Computed values

Calculations on MgO in P42/mnm (-1% uniaxial strain along [110]) with PET-OMAD-S (machine-learned potential) yield a V/N of 12.4 Å^3/atom. In the lab, unstrained MgO (Fm-3m) shows a volume of 9.34 Å³/atom (300 K, diffraction).
With HSE06 hybrid DFT, we obtain for RuAu in No. 164 a V/N of 15.5 Å^3/atom.
With SCAN, we obtain for MoRuGe in No. 187 a V/N of 14.3 Å^3/atom.
With DFT (PBEsol), we obtain for Si<sub>2</sub>MoWO<sub>10</sub> in No. 2 a V/N of 12.8 Å^3/atom.
With DFT (PBEsol), we obtain for CoNiW<sub>2</sub>P<sub>4</sub> in No. 164 a V/N of 13.0 Å^3/atom.
With HSE06 hybrid DFT, we obtain for In3AuP4 in I-42m a V/N of 24.6 Å^3/atom.
With PET-MAD-S 1.6 (machine-learned potential), we obtain for LuInSe<sub>2</sub> in No. 160 (+0.5% isotropic strain within the (0001) plane) a V/N of 27.9 Å^3/atom.
With DFT (PBEsol), we obtain for ScAlN2 in P4/nmm a V/N of 9.9 Å^3/atom.
With r2SCAN meta-GGA, we obtain for Sr<sub>2</sub>Ag<sub>2</sub>AsPO<sub>8</sub> in No. 38 (uniaxially strained by +1% along [010]) a V/N of 14.7 Å^3/atom.
Calculations on HfTiMoAu in No. 99 with MACE-MPA-0 (machine-learned potential) yield a V/N of 17.6 Å^3/atom.
Calculations on LiBa<sub>2</sub>AgAs<sub>2</sub> in No. 187 with HSE06 hybrid DFT yield a V/N of 27.5 Å^3/atom.
With HISS, we obtain for Lu<sub>2</sub>AsBi in No. 166 (-1.2% isotropic strain within the (0001) plane) a V/N of 25.9 Å^3/atom.